Simulation summary

| crystal | symmetry | functional | remark | result | measured |
|---|---|---|---|---|---|
| perovskite SmCrO3 | - | vdW-DF2 | 4f levels left out | computed least direct gap 1.64 eV | - |
| tetragonal Bi2O2Se | No. 139 | r2SCAN+D3 | of the electrons alone, at long wavelengths | refractive index 3.31; birefringence 0.417 | - |
| orthorhombic PbBi2S4 | No. 62 | MS2 | - | computed least direct gap 1.25 eV | - |
| Rb2AgVS4 | Fddd | optB88-vdW | - | lattice constant a 5.820 Å; lattice constant b 13.302 Å; lattice constant c 22.974 Å | a = 5.82, b = 13.359, c = 23.184 Å (diffraction, on the paper's own axes) |
| tetragonal Pb2MnO4 | No. 114 | LAK | - | lattice constant a 13.110 Å; lattice constant c 5.204 Å | a = 12.773, c = 5.142 Å (diffraction) |
| orthorhombic SbF3 | No. 40 | r2SCANh | - | computed band gap 5.8 eV | optical gap 4.3 eV (UV-vis-NIR absorption edge) |
| tetragonal AgInS2 | - | HSE06 hybrid DFT | - | energy of formation -0.6 eV/atom | - |
| rhombohedral NaLuS2 | No. 166 | MS2 | - | computed least direct gap 3.51 eV | - |
| mixed-valence perovskite CsAuCl3 | - | revTPSS | - | computed least direct gap 0.78 eV | - |
| double perovskite Cs2NaFeCl6 | No. 225 | DFT (PBEsol) | - | lattice constant a 10.260 Å | a = 10.34 Å (300 K, diffraction) |
| orthorhombic GdSi | No. 62 | MACE-MPA-0 (a learned potential that was trained on PBE), at its own relaxed structure and not DFT's | - | volume 22 Å³/atom | volume 22.12 Å³/atom (diffraction) |
| B33 HfPt | No. 63 | MS2 | - | lattice constant a 3.335 Å; lattice constant b 10.223 Å; lattice constant c 4.263 Å | - |
| orthorhombic LiFePO4 | No. 62 | DFT (PBE) | - | computed band gap 0.5 eV | - |
| chalcopyrite LiGaTe2 | - | r2SCAN+D3 | - | computed least direct gap 2.27 eV | band gap 2.31 eV (chalcopyrite) |
| tetragonal ScCu2 | No. 139 | r2SCAN meta-GGA | - | energy of formation -0.2 eV/atom | - |
| Heusler Ni2HfGa | - | OFR2 | - | energy of formation -0.6 eV/atom | - |